First-principles data

gamma-Cu3Sn [Fm-3m] (at 12 GPa) was studied in r2SCAN, where its atomic volume equals 13.0 Å³ per atom. Experimentally, Cu3Sn (Cmcm) at ambient pressure has a volume of 14.29 Å³/atom (293 K, diffraction).
Ag7AuIn2Sb [Cm] was studied in MACE-MPA-0 (machine-learned potential) (remark: without LO-TO splitting), where its maximum zone-center phonon frequency (no LO-TO splitting) equals 123 cm^-1.
LuWO4 [Cmmm] was studied in HSE06, where its enthalpy of formation equals -2.60 eV per atom.
Within vdW-DF, Mg2ZnCdO4 [C2/m] is found to have a calculated E_gap of 2.16 eV.
Ag2VGaO4 [C2/m] was studied in MACE-MPA-0 (machine-learned potential), where its maximum zone-centre vibrational frequency of the computational cell equals 603.5 cm^-1.
Within PET-OMat-S (machine-learned potential), Ag5CoSn2 [R3m] is found to have a Voigt–Reuss–Hill shear modulus of 12.53 GPa, a VRH Young's modulus of 35.70 GPa, an elastic constant C11 of 119.4 GPa, an elastic constant C12 of 71.15 GPa, an elastic constant C13 of 51.23 GPa and an elastic constant C33 of 128.7 GPa.
Within PBEsol, ScPt2Ge [Cmcm] is found to have a calculated E_gap of 0.00 eV.
TiNbO4 [C2/m] was studied in PBEsol, where its enthalpy of formation equals -2.88 eV per atom.
BeCP2 [I-42d] was studied in GW (G₀W₀@r2SCAN), where its calculated E_gap equals 1.92 eV.
NiAu4Cu3 [Pmmm] was studied in PBEsol, where its bulk modulus K equals 177 GPa.
In5GaN5As [P3m1] was studied in vdW-DF2, where its atomic volume equals 18.4 Å³ per atom.
V2GaB [P63/mmc] was studied in LDA, where its atomic volume equals 11.9 Å³ per atom.
Within r2SCAN+rVV10, Y3Pd2Al [P4/mmm] is found to have an electronic density of states near the Fermi level (within about 0.2 eV) of 0.570 states/eV per atom.
Nb2AlMo [Fm-3m] was studied in LDA+SOC, where its electronic density of states near the Fermi level (within about 0.2 eV) equals 1.067 states/eV per atom and its ⟨v_F⟩ equals 3.014 10⁵ m/s.
Within r2SCAN, Pb4Cd2Te5Se [C2/m] (-2% biaxial strain in the (001) plane) is found to have an E_strain of 5.247 meV per atom and a mean in-plane stress (negative in compression) of -1.346 GPa.
CrCo2Zn3 [Cmmm] was studied in PBEsol, where its atomic volume equals 12.1 Å³ per atom.
Within vdW-DF-cx, Zn4S2SeTe [P4/mmm] is found to have an electronic density of states near the Fermi level (within about 0.2 eV) of 0.302 states/eV per atom.
ZrRuCoGa [P-42m] was studied in MACE-MPA-0 (machine-learned potential), where its Voigt–Reuss–Hill shear modulus equals 86.58 GPa, its VRH Young's modulus equals 224.6 GPa, its maximum zone-centre vibrational frequency of the computational cell equals 254.7 cm^-1, its energy relative to the ordered F-43m structure equals 2.393 meV per atom, its Poisson's ratio from the Hill-averaged bulk and shear moduli equals 0.297 and its longitudinal sound speed in the polycrystalline material equals 5.778 km s⁻¹.
Fe3Al [Fm-3m] (-3.6% uniaxial strain along [111], other dimensions held) was studied in LDA (remark: doubtful), where its magnetocrystalline anisotropy per atom (positive favours an easy axis over an easy plane) equals 0.017 meV per atom, its magnetocrystalline anisotropy energy density (positive for an easy axis) equals 0.259 MJ/m³, its orbital magnetic moment of the most magnetic element equals 0.015 μ_B, its E_strain equals 22.47 meV per atom and its longitudinal stress in uniaxial tension (+) or compression (−) equals -20.21 GPa. Experiment gives unstrained Fe3Al (Fm-3m) a magnetic anisotropy constant of -0.008 MJ/m³ (298 K, annealed, fully ordered, 13.9 wt% Al).
TiAlMo12 [P2/m] was studied in r2SCAN, where its length of lattice vector a equals 6.885 Å, its b equals 4.440 Å, its c-axis length equals 7.692 Å, its crystal density equals 9.334 g/cm³, its average nearest-neighbor distance ⟨d_NN⟩ equals 2.671 Å and its lattice parameter β (conventional cell) equals 111.9 degrees.
Within LDA, CsGeBi [P63mc] (remark: doubtful: it includes the strain energy of another functional's geometry) is found to have an enthalpy of formation of -0.20 eV per atom.
Within r2SCAN, HfNiGa [P-62m] (-3% biaxial strain in the (0001) plane) is found to have an atomic volume of 15.0 Å³ per atom.
LaBrClI [P-1] was studied in r2SCAN, where its atomic volume equals 32.3 Å³ per atom.
Within PBEsol, ScAgSe2 [P3m1] is found to have an enthalpy of formation of -1.06 eV per atom.